DFT results

PBE gives HfTi3O8 (C2/m, No. 12) (+3.6% biaxial strain in the (001) plane) a volume of 11.5 A^3/atom. SevenNet-0 (machine-learned potential) predicts that Tl3SbS3 (R3m) (+0.75% uniaxial strain along [11-20]) has a strain energy E_s of 0.011 meV/atom and a uniaxial stress (tension positive) of 0.017 GPa. PBEsol gives TaN (P63/mmc, No. 194) a volume of 10.6 A^3/atom. Measurements on TaN (P63/mmc) find a volume of 9.89 Å³/atom (diffraction). PBEsol gives Ge2SiN4 (Pm, No. 6) (+3.6% shear strain between [001] and [010]) a strain energy E_s of 3.397 meV/atom and a shear component of the stress tensor of 2.574 GPa. HSE06 gives InScAl2N4 (P3m1, No. 156) a calculated bandgap of 2.72 eV. HSE06@PBE gives Zn6S5Se (P3m1) (-2% biaxial strain in the (0001) plane) a calculated bandgap of 2.69 eV. PBE gives YNbO4 (Cmmm, No. 65) (at 5 GPa) an average electron effective mass of 0.86 m_0. LDA gives CdHg3S3Se (Amm2, No. 38) a G_H of 16.11 GPa, a Hill Young's modulus E_H of 44.51 GPa, a ν_VRH of 0.381, a polycrystalline longitudinal sound velocity of 3.404 km/s, an aggregate shear-wave velocity V_S of 1.490 km/s and an elastic-constant Debye temperature T_D of 170.3 K. r2SCAN predicts that AgCuSn2 (P-3m1, No. 164) (remark: doubtful: it includes the strain energy of another functional's geometry) has a formation energy from the elements of 0.05 eV per atom. GW (G0W0@PBE) gives LiAsF6 (R-3, No. 148) (-3% uniaxial strain along [11-20]) a calculated bandgap of 9.99 eV. r2SCAN gives Pb2HfTiO6 (Pmm2, No. 25) (+1.5% uniaxial strain along [010]) a calculated lowest direct band-gap energy E_dir of 2.727 eV. PBEsol predicts that K3Re2OBr10 (I4/mmm, No. 139) has a N(E) within ~0.4 eV of E_F of 0.335 states/eV per atom, a DOS spin polarization near E_F of -38.62 % and a largest local magnetic moment (spin contribution) of 1.099 Bohr magnetons. GFN1-xTB (tight binding) gives GeSi7 (Pmm2, No. 25) (at 4 GPa) (remark: without LO-TO splitting) an ω_max(Γ) of 476 cm-1. SevenNet-l3i5 (machine-learned potential) gives PtIrNiAl (R3m, No. 160) a lowest optical-branch frequency at the BZ center (negative for an imaginary mode) of 58.49 cm-1. PBEsol predicts that CdO (P4/nmm) (on the lattice of SnO) has a calculated bandgap of 0.00 eV. Measurements on unstrained CdO (Fm-3m) find an optical gap of 2.2 eV. EAM (force field) gives Al2NiAg (R3m) (remark: doubtful: it relaxed to a cell whose proportions differ from the given one's by over 8%) a volume of 15.5 A^3/atom. r²SCAN+rVV10 predicts that RuWO5 (Amm2, No. 38) has a N(E) within ~0.2 eV of E_F of 0.239 states/eV per atom. r2SCAN gives Al2NP (P3m1, No. 156) (+1% biaxial strain in the (0001) plane) (remark: doubtful: so small a gap may close between the k-points) a calculated bandgap of 0.04 eV. LDA gives Zn4HfSiO8 (I-4, No. 82) a calculated lowest direct band-gap energy E_dir of 2.750 eV. PBE gives Bi5SbAs6 (Cm) a density of 7.590 g cm⁻³, an average nearest-neighbor distance of 2.794 Å, a lattice constant a of 7.221 Å, a b-axis length of 12.49 Å, a lattice parameter c of 8.203 Å and a β angle of the conventional unit cell of 107.0 °. PBEsol predicts that HfWO4 (Pmmm, No. 47) has a volume of 11.8 A^3/atom. HSE06@PBE predicts that Nb2O5 (Pmm2) has a calculated lowest direct band-gap energy E_dir of 3.958 eV. When Nb2O5 (orthorhombic T-phase, Pbam) is measured, the band gap is 3.42 eV (powder, UV-vis spectroscopy). PBEsol gives Ta4CN (P31m, No. 157) (+1% biaxial strain in the (0001) plane, other dimensions held) a N(E) within ~0.4 eV of E_F of 0.341 states/eV per atom, a strain energy E_s of 5.097 meV/atom and an average of the two in-plane principal stresses (tension taken as positive) of 6.537 GPa. MS2 predicts that VNbSe4 (Cmmm, No. 65) (+2% biaxial strain in the (001) plane) has a N(E) within ~0.2 eV of E_F of 0.552 states/eV per atom, a DOS spin polarization near E_F of 35.49 % and a largest local magnetic moment (spin contribution) of 1.460 Bohr magnetons.